Formula  Symmetry  System  Theory  V/N [Å³ per atom]  measured
Mo1 O9 W2  Cmmm, orthorhombic  -1% (010) biaxial strain  PBE  15.1  -
Al1 Ga3 Sb4  R3m, rhombohedral  -  PBE  30.5  -
MgEu5Sb3  P63/mcm  -  PBE+U  32.6  -
Al9 Sr5  R-3m, rhombohedral  -1% (0001) biaxial strain  PBE  25.0  unstrained Al9 Sr5 (R-3m): volume 25.47 Å³/atom (diffraction)
As2 Mg4 Se1  P-6m2, hexagonal  -  optB88-vdW  28.4  -
wurtzite CuCl  P63mc  -  CHGNet 0.3.0+D3(BJ) (machine-learned potential)  18.7  volume 21.25 Å³/atom (diffraction)
Al1 Ga2 O6 Sc1  R3, rhombohedral  -2.25% (0001) biaxial strain  PBEsol  9.6  -
CdI2-type silicon disulfide  -  -  PBE+D3(BJ)  17.7  SiS2 (I-42d): volume 21.34 Å³/atom (diffraction)
C2Ge3Si3  Cm  -  PET-OMAD-S (machine-learned potential)  15.6  -
Co4 Ge1 Si3  R3, rhombohedral  1.5 GPa  AM05  10.7  -
Ga4 S3 Se1  P3m1, trigonal  [1-100] axis strained uniaxially by -1.2%  PBE+D3(BJ)  22.3  -
orthorhombic perovskite potassium niobate  -  [100] axis strained uniaxially by -1%  PBE  13.4  unstrained KNbO3 (Amm2): volume 12.94 Å³/atom (diffraction)